{"formula": "CaGe2IrMn", "sg": "I-4m2", "xc": "HSE06", "magnetization M [μB/atom]": 0.67}
{"formula": "Al", "sg": "Im-3m", "case": "at 5 GPa", "observed": "Al (fcc, Fm-3m) at ambient pressure: density 2.7 g/cm³", "xc": "r²SCAN", "a-axis length [Å]": 3.128, "theoretical density [g cm⁻³]": 2.929, "mean nearest-neighbor separation [Å]": 2.709, "shortest Al–neighbor distance in the first coordination shell [Å]": 2.709, "longest Al–neighbour distance in the first coordination sphere [Å]": 2.709, "relative volume variation [%]": -5.260}
{"formula": "rock-salt NSc", "case": "(001) in-plane biaxial strain of +1%", "xc": "r²SCAN", "lowest zone-centre optic mode frequency (negative when imaginary) [1/cm]": 273.4}
{"formula": "Ge6PbSi5", "sg": "P3m1", "case": "at 1.5 GPa", "xc": "r²SCAN", "electronic DOS in a window of about ±0.4 eV centered on the Fermi energy [states/eV per atom]": 0.137}
{"formula": "cubic Cl3CsPb", "case": "+3% [110] uniaxial strain", "xc": "PET-OMAD-S (machine-learned potential)", "strain energy [meV atom⁻¹]": 1.525, "applied uniaxial stress (σ > 0 for tension) [GPa]": 0.448}
{"formula": "Al3Np", "sg": "Pm-3m", "case": "+4.5% strain along [110], no Poisson relaxation", "xc": "PBEsol", "remark": "not the ground state", "mean nearest-neighbor separation [Å]": 2.979, "shortest Al–neighbor distance in the first coordination shell [Å]": 2.979, "longest Al–neighbour distance in the first coordination sphere [Å]": 3.113}
{"formula": "Cs2F5NaNbO", "sg": "I4mm", "case": "-1% [110] uniaxial strain", "xc": "r²SCAN", "a-axis length [Å]": 6.291, "c lattice constant [Å]": 8.757, "theoretical density [g cm⁻³]": 4.721, "mean nearest-neighbor separation [Å]": 2.255, "shortest O–neighbor distance in the first coordination shell [Å]": 1.776, "longest O–neighbour distance in the first coordination sphere [Å]": 1.776}
{"formula": "Ag3Pd2Sn", "sg": "C2", "case": "at 2.5 GPa", "xc": "PBEsol", "electronic DOS in a window of about ±0.2 eV centered on the Fermi energy [states/eV per atom]": 0.340}
{"formula": "Al3Co2Mn", "sg": "I4/mmm", "xc": "r²SCAN", "remark": "doubtful", "enthalpy of formation [eV atom⁻¹]": -0.41}
{"formula": "Ag2CaS2", "sg": "P-3m1", "case": "at 10 GPa", "xc": "LDA", "E_onset (α = 10 μm⁻¹) [eV]": 2.747, "spectral reflectance at 589 nm [%]": 26.62, "refractive index at a wavelength of 589 nm": 3.095, "optical extinction coefficient at a wavelength of 589 nm": 0.320, "refractive index at a wavelength of 193 nm": 2.035, "optical extinction coefficient at a wavelength of 193 nm": 1.711}
{"formula": "CdGa2O4", "sg": "P-42m", "xc": "TM", "volume [Å^3/atom]": 14.2}
{"formula": "W3Cr3C2N4", "sg": "P3m1", "xc": "PBEsol", "magnetization M [μB/atom]": 0.44}
{"formula": "AgCo3NbNi", "sg": "Cm", "case": "Cm ordering, 42% unlike pairs", "xc": "optPBE-vdW", "remark": "doubtful: it includes the strain energy of another functional's geometry", "configurational energy (R3m ordering taken as zero) [meV atom⁻¹]": 2.130}
{"formula": "Mn4Fe2GeSi", "sg": "P-4m2", "case": "-3.6% biaxial strain in the (001) plane, other dimensions held", "xc": "r²SCAN", "remark": "doubtful", "electronic DOS in a window of about ±0.2 eV centered on the Fermi energy [states/eV per atom]": 0.294, "spin polarization near EF [%]": 90.13, "max. atomic spin moment ms [μ_B]": 2.573}
{"formula": "GeO4Zn2", "sg": "R-3", "case": "-3% [0001] uniaxial strain", "observed": "unstrained GeO4Zn2 (R-3): highest zone-centre phonon 802 cm⁻¹ (micro-Raman)", "xc": "HSE06", "remark": "without LO-TO splitting", "ω_max(Γ) [1/cm]": 821}
{"formula": "Fe2Ni7Pt3", "sg": "C2/m", "xc": "PBEsol+DMFT", "largest long-lived d-shell local moment in the paramagnetic state [μ_B]": 2.725, "largest unscreened (instantaneous) d-shell local moment [μ_B]": 2.909}
{"formula": "HgZn4S2Se3", "sg": "R3m", "xc": "Stillinger-Weber (force field)", "compression modulus [GPa]": 72}
{"formula": "gamma-AlTi", "case": "+1.5% [110] uniaxial strain", "observed": "AlTi (tetragonal P4/mmm): a = 2.831, c = 4.067 Å (phase in multiphase Ta-doped Ti-Al alloy, XRD Rietveld refinement); unstrained AlTi (γ, P4/mmm): density 3.7 g/cm³", "xc": "r²SCAN", "a-axis length [Å]": 2.830, "c lattice constant [Å]": 4.035, "theoretical density [g cm⁻³]": 3.847, "mean nearest-neighbor separation [Å]": 2.828, "shortest Ti–neighbor distance in the first coordination shell [Å]": 2.828, "longest Ti–neighbour distance in the first coordination sphere [Å]": 2.855}
{"formula": "MnPPd", "sg": "Pmmn", "case": "↑↑↓↓", "xc": "LDA+SOC", "magnetization M [μB/atom]": 0.00}
{"formula": "CoGeRuZr", "sg": "F-43m", "xc": "TM", "electronic DOS in a window of about ±0.4 eV centered on the Fermi energy [states/eV per atom]": 0.395, "spin polarization near EF [%]": 91.04, "max. atomic spin moment ms [μ_B]": 0.975}
{"formula": "Nb2PtV2", "sg": "Pm", "case": "Pm ordering, 52% unlike pairs", "xc": "revTPSS", "electronic DOS in a window of about ±0.4 eV centered on the Fermi energy [states/eV per atom]": 1.116}
{"formula": "AuGaSe2", "sg": "P4_2/m", "xc": "HSE06", "a-axis length [Å]": 6.518, "c lattice constant [Å]": 6.394, "theoretical density [g cm⁻³]": 5.192, "mean nearest-neighbor separation [Å]": 2.429}
{"formula": "La2Ru2SiSn", "sg": "P4mm", "xc": "r²SCAN", "volume [Å^3/atom]": 23.4}
{"formula": "LaAgPb", "sg": "P63mc", "xc": "HSE06", "c33 [GPa]": 86.66, "c44 [GPa]": 43.38, "Poisson's ratio (Voigt–Reuss–Hill average)": 0.245, "polycrystalline longitudinal sound velocity [km s⁻¹]": 3.495, "vt (polycrystal) [km s⁻¹]": 2.032, "Debye temperature from elastic constants [K]": 222.1}
{"formula": "HfO8Si3", "sg": "C2/m", "xc": "PBEsol", "volume [Å^3/atom]": 8.9}
{"formula": "SrMnZnSb", "sg": "P4/nmm", "xc": "AM05", "remark": "not the ground state", "electronic DOS in a window of about ±0.2 eV centered on the Fermi energy [states/eV per atom]": 0.589, "spin polarization near EF [%]": -26.93, "max. atomic spin moment ms [μ_B]": 2.208}
{"formula": "NaLaIn2I6", "sg": "R3", "case": "-3% uniaxial strain along [0001]", "xc": "HSE06", "calculated smallest valence-to-conduction band gap at the same k-point [eV]": 3.599, "orientationally averaged effective hole mass (harmonic average) [m0]": 1.347, "strain energy [meV atom⁻¹]": 1.091, "applied uniaxial stress (σ > 0 for tension) [GPa]": -0.230}
{"formula": "C3GeSi10", "sg": "R3m", "xc": "PET-MAD-S 1.6 (machine-learned potential)", "remark": "doubtful: it includes the strain energy of another functional's geometry", "enthalpy of formation [eV atom⁻¹]": 0.61}
{"formula": "AgPd5Se", "sg": "P4/mmm", "xc": "WC+SOC", "electronic DOS in a window of about ±0.2 eV centered on the Fermi energy [states/eV per atom]": 0.490}
{"formula": "Br6GeMn2", "sg": "P-31m", "xc": "rev-vdW-DF2", "c44 [GPa]": 5.91, "max. atomic spin moment ms [μ_B]": 4.389, "magnetocrystalline anisotropy energy E_MCA (positive favors an easy axis) [meV atom⁻¹]": 0.010, "magnetocrystalline anisotropy energy per unit volume (positive values favor an easy axis) [MJ/m³]": 0.056, "orbital magnetic moment of the most magnetic element [μ_B]": 0.013, "Poisson's ratio (Voigt–Reuss–Hill average)": 0.281}
{"formula": "Al3AuNi4", "sg": "P4/mmm", "xc": "BLYP", "calculated band gap Eg [eV]": 0.00}
{"formula": "LiNbPt2", "sg": "P4/mmm", "xc": "PBEsol", "enthalpy of formation [eV atom⁻¹]": -0.63}